Simulation summary

cubic Ta<sub>2</sub>CrCu [Fm-3m, cubic] by GAM -> C44 90.53 GPa, VRH Poisson's ratio 0.344, aggregate compressional wave velocity V<sub>P</sub> 4.711 km s⁻¹, v<sub>t</sub> (polycrystal) 2.300 km s⁻¹, θ<sub>D</sub> from elastic constants 311.2 K
orthorhombic Sr<sub>2</sub>AuNi<sub>2</sub> [Immm, orthorhombic] by HSE (remark: doubtful: it includes the strain energy of another functional's geometry) -> enthalpy of formation -0.18 eV atom⁻¹
InGaAl4P2Sb4 [Cm] by r2SCAN+SOC -> directionally averaged hole effective mass (harmonic mean) 0.181 m_0, alloy formation enthalpy from the Imm2 parent compounds GaAl<sub>2</sub>PSb<sub>2</sub> and InAl<sub>2</sub>PSb<sub>2</sub> 1.108 meV atom⁻¹
V3PdCu [I4mm] by r²SCAN -> near-Fermi-level density of states (DOS, window half-width ≈ 0.2 eV) 0.829 states/eV per atom, intraband plasma frequency ω<sub>p</sub> (isotropic average) 3.590 eV, in-plane Drude plasma frequency 3.991 eV, Drude plasma energy ħω_p along the c axis 2.609 eV, direction-averaged ρλ 12.53 10⁻¹⁶ Ω m², in-plane ρλ product 9.819 10⁻¹⁶ Ω m²
monoclinic In<sub>4</sub>Al<sub>3</sub>P<sub>6</sub>Sb [Cm, monoclinic], under +1.5% shear between [001] and [010] by DD-RSH-CAM -> calculated smallest direct gap 1.785 eV
orthorhombic Ba<sub>3</sub>GeO [Imma, orthorhombic] by r2SCAN+rVV10 -> calculated energy gap 0.18 eV [expt.: Ba3GeO (orthorhombic inverse perovskite, Pnma): band gap 0.58 eV (ceramic, 300 K, diffuse reflectance)]
NbCoPdSi2 [I-4m2] by LDA -> net spin moment 0.04 μB per atom
Ga3P2As [P3m1] by GGA-PBEsol -> volume 20.9 Å³/atom
tetragonal TiAuIn<sub>2</sub> [P4/mmm, tetragonal], -2.4% uniaxial strain parallel to [001] by GGA-PBEsol -> volume 18.6 Å³/atom
tetragonal NaCdAsO<sub>4</sub> [I-4, tetragonal], cell parameters taken from NaZnAsO<sub>4</sub> by r2SCAN0 -> calculated smallest direct gap 5.615 eV
InAl3N3P [Pm] by GGA-PBEsol -> lattice parameter a 5.578 Å, b-axis lattice constant 3.365 Å, length of lattice vector c 5.841 Å, ρ 4.071 g/cc, ⟨d<sub>NN</sub>⟩ 1.972 Å, conventional-cell β 90.08 degrees
orthorhombic Pb<sub>3</sub>S<sub>2</sub>Se [Immm, orthorhombic] by r²SCAN -> enthalpy of formation -0.68 eV atom⁻¹
monoclinic WMo<sub>2</sub>STe<sub>3</sub>Se<sub>2</sub> [Cm, monoclinic], +1.5% biaxial strain parallel to (001) by BEEF-vdW -> strain energy E<sub>s</sub> 5.164 meV atom⁻¹, direction-averaged in-plane stress σ<sub>ip</sub> (positive for tension) 2.265 GPa
Sc2Si2Se7 [C2/m] by GGA-PBEsol -> lowest ω<sub>opt</sub>(Γ) (< 0 if imaginary) -125.7 cm^-1
cubic Bi<sub>12</sub>SnO<sub>20</sub> [I23, cubic], -3.6% [111] uniaxial strain, lateral dimensions fixed by MACE-MPA-0 (machine-learned potential) -> strain energy E<sub>s</sub> 5.548 meV atom⁻¹, uniaxial stress (+ tensile, − compressive) -3.006 GPa
orthorhombic Sr<sub>2</sub>CdSi [Amm2, orthorhombic] by HSEsol -> near-Fermi-level density of states (DOS, window half-width ≈ 0.2 eV) 0.460 states/eV per atom, ⟨v<sub>F</sub>⟩ 3.161 10⁵ m/s, G<sub>Hill</sub> 22.15 GPa, aggregate Young's modulus Y (VRH) 54.76 GPa, VRH Poisson's ratio 0.236, aggregate compressional wave velocity V<sub>P</sub> 3.904 km s⁻¹
tetragonal YScGa<sub>2</sub>N<sub>4</sub> [P4mm, tetragonal] by LDA (VWN) -> calculated energy gap 0.40 eV
GaHBr [C2/m] by GGA-PBEsol (remark: without LO-TO splitting) -> ω<sub>max</sub>(Γ) 4149 cm^-1
cubic InYScAl [F-43m, cubic] by HISS -> near-Fermi-level density of states (DOS, window half-width ≈ 0.2 eV) 0.362 states/eV per atom, ⟨v<sub>F</sub>⟩ 4.962 10⁵ m/s, G<sub>Hill</sub> 31.04 GPa, aggregate Young's modulus Y (VRH) 81.02 GPa, C11 81.53 GPa, C12 63.23 GPa
trigonal zinc diphosphide (ZnP<sub>2</sub>) [P-3m1, trigonal], cell parameters taken from HgP<sub>2</sub> by r2SCAN+rVV10 (remark: without LO-TO splitting) -> ω<sub>max</sub>(Γ) 529 cm^-1
tetragonal Mo<sub>5</sub>PtAl<sub>2</sub> [P-4m2, tetragonal] by r2SCAN+SOC -> near-Fermi-level density of states (DOS, window half-width ≈ 0.2 eV) 0.695 states/eV per atom
tetragonal CaCuGaAl<sub>2</sub> [I4mm, tetragonal] by SCAN+rVV10 -> calculated energy gap 0.00 eV
trigonal Pb<sub>2</sub>CdI<sub>6</sub> [P-31m, trigonal], (0001) biaxial strain, ε<sub>∥</sub> = -2.25%, ε<sub>⊥</sub> = 0 by HSE06+D3 (remark: without LO-TO splitting) -> ω<sub>max</sub>(Γ) 125 cm^-1
Na2BaSrAs2 [P-4m2] by CAM-B3LYP -> volume 33.0 Å³/atom
monoclinic NiPdAg<sub>2</sub>O<sub>4</sub> [P2/m, monoclinic], +2% biaxial strain parallel to (001) by r2SCAN+rVV10 -> calculated energy gap 0.20 eV
CaAu2Si2 [Fmmm] by r²SCAN -> lattice parameter a 6.113 Å, b-axis lattice constant 6.131 Å, length of lattice vector c 10.06 Å, ρ 8.635 g/cc, ⟨d<sub>NN</sub>⟩ 2.600 Å, Ca–neighbour distance averaged over the 16 closest atoms 3.295 Å
hexagonal Cd<sub>4</sub>Pd<sub>2</sub>GaAl [P-6m2, hexagonal] by SevenNet-l3i5 (machine-learned potential) -> volume 19.0 Å³/atom
B1 lithium hydride by HSEsol -> calculated energy gap 3.81 eV
rhombohedral InBiTe<sub>2</sub> [R-3m, rhombohedral] by GAM -> lowest ω<sub>opt</sub>(Γ) (< 0 if imaginary) -30.36 cm^-1
cubic perovskite strontium metasilicate by LC-ωPBE -> calculated energy gap 10.51 eV
cubic Hf<sub>4</sub>N [Pm-3m, cubic] by GGA-PBEsol -> enthalpy of formation -0.76 eV atom⁻¹
monoclinic NaVOCl<sub>4</sub> [C2, monoclinic] by r2SCAN+D3(BJ) -> volume 20.9 Å³/atom